Formula & Space group & Case & Method & Remark & Result & observed \\
\hline
perovskite KNiF$_3$ & - & - & AM05 & - & spin moment of Ni 1.47 μB & ordered moment 1.9 μB (perovskite, for Ni, neutron diffraction) \\
L21 Ni$_2$VGa & - & - & HSEsol & - & spin moment of Ni 0.09 μB; spin moment of V 0.87 μB & - \\
Ni3V2O8 & Cmce & - & PBE+D3 & D3 may have made this false & spin moment of Ni 1.47 μB & ordered moment 2.28 μB (single crystal, for Ni, 0.1 K, single-crystal neutron diffraction) \\
NiSO$_4$ & Cmcm, No. 63 & - & MS2 & - & spin moment of Ni 1.67 μB & ordered moment 2.1 μB (orthorhombic, for Ni, 4.2 K) \\
Ni & Fm-3m & - & rVV10 & - & spin moment of Ni 0.66 μB & ordered moment 0.62 μB (for Ni, neutron scattering) \\
6H-B phase of Ba$_3$NiSb$_2$O$_9$ & - & - & r2SCAN+D3 & - & spin moment of Ni 1.61 μB & - \\
pyrite-type NiS2 & Pa-3 & - & r2SCAN-L & - & spin moment of Ni 1.18 μB & ordered moment 1.2 μB (pyrite, for Ni, antiferromagnetic moment) \\
TaNi3 & P21/m & - & r2SCAN-L & - & spin moment of Ni 0.00 μB & - \\
NiTa2O6 & P42/mnm & - & revPBE+D3 & D3 may have made this false & spin moment of Ni 1.55 μB & ordered moment 1.93 μB (for Ni, at 2 K, by neutron diffraction, on a powder) \\
hexagonal NiS & - & - & RPBE & - & spin moment of Ni 0.68 μB & ordered moment 1.66 μB (NiAs type, for Ni, 4.2 K, neutron diffraction) \\
Nd3Ni13B2 & P6/mmm & - & r2SCAN+D4 & 4f moments left out & spin moment of Ni 0.48 μB & - \\
Heusler Ni$_2$TiGa & - & - & OFR2 & - & spin moment of Ni 0.00 μB; spin moment of Ti 0.00 μB & - \\
dwornikite (NiSO$_4$·H$_2$O) & - & - & vdW-DF2 & - & spin moment of Ni 1.61 μB & - \\
inverse spinel NiFe2O4 & Imma & - & r2SCAN+D3 & D3 may have made this false & spin moment of Ni 1.55 μB; spin moment of Fe 3.81 μB & NiFe2O4 (inverse spinel, Fd-3m): ordered moment 2.22 μB (for Ni, neutron diffraction), ordered moment 4.73 μB (for Fe, octahedral B site, neutron diffraction) \\
Ni$_2$Mo$_3$O$_8$ & P6$_3$mc, No. 186 & - & revPBE & - & spin moment of Ni 1.50 μB & ordered moment 1.47 μB (hexagonal, polar honeycomb M2Mo3O8 type, single crystal, for Ni, 2 K, single-crystal neutron diffraction) \\
cubic antiperovskite MgNi$_3$C & - & - & r2SCAN+rVV10 & - & spin moment of Ni 0.16 μB & - \\
Ni$_2$SiO$_4$ spinel & - & - & HSEsol & - & spin moment of Ni 1.70 μB & Ni2SiO4 (Pnma): ordered moment 2.08 μB (for Ni, 2 K, neutron powder diffraction) \\
polydymite (Ni$_3$S$_4$) & - & - & r2SCAN+D4 & - & spin moment of Ni 0.37 μB & - \\
Ni$_2$MnIn & Fm$\bar{3}$m, No. 225 & - & PBE & - & spin moment of Ni 0.34 μB; spin moment of Mn 3.53 μB & ordered moment 0.2 μB (for Ni, 50 K, neutron powder diffraction), ordered moment 3.7 μB (for Mn, 15 K, XMCD) \\
spinel NiCr$_2$O$_4$ & Fd$\bar{3}$m, No. 227 & - & revPBE+D3 & D3 may have made this false & spin moment of Ni 1.28 μB; spin moment of Cr 2.30 μB & NiCr2O4 (Fddd): ordered moment 1.83 μB (for Ni, 2 K, neutron powder diffraction), ordered moment 1.49 μB (for Cr, 2 K, neutron powder diffraction) \\
LaNi$_{12}$B$_6$ & Cmc2$_1$, No. 36 & - & LAK & - & spin moment of Ni 0.00 μB & - \\
La$_4$Ni$_3$O$_{10}$ & Cmce, No. 64 & - & r2SCAN+D4 & - & spin moment of Ni 1.29 μB & - \\
Li$_3$NiCoMnO$_6$ & C2, No. 5 & - & BLYP & - & spin moment of Ni 1.45 μB; spin moment of Mn 2.44 μB & - \\
transjordanite (Ni$_2$P) & - & - & vdW-DF-cx & - & spin moment of Ni 0.00 μB & - \\
PrNi$_5$ & P6/mmm, No. 191 & - & B3LYP & 4f moments left out & spin moment of Ni 0.77 μB & - \\
nickelphosphide (Ni$_3$P) & - & - & revPBE+D3 & - & spin moment of Ni 0.00 μB & - \\
Ni$_3$TeO$_6$ & R3, No. 146 & geometry optimized at the r²SCAN+U level & r2SCAN with its own U and V & - & spin moment of Ni 1.76 μB & ordered moment 1.93 μB (for Ni, 1.5 K, neutron powder diffraction) \\
rhombohedral Ni$_3$S$_2$ & - & - & rev-vdW-DF2 & - & spin moment of Ni 0.00 μB & - \\
Ni2ZrAl & Fm-3m & - & AM05 & - & spin moment of Ni 0.00 μB & - \\
CdCl2-type NiCl2 & R-3m & - & optB88-vdW & - & spin moment of Ni 1.46 μB & ordered moment 2.11 μB (for Ni) \\
cubic NiO & - & - & rVV10 & - & spin moment of Ni 1.39 μB & ordered moment 2 μB (for Ni, bulk) \\
olivine-type LiNiPO$_4$ & - & - & r2SCAN & - & spin moment of Ni 1.67 μB & ordered moment 2.2 μB (for Ni, give or take 0.2, at 5 K, by neutron diffraction, on a single crystal) \\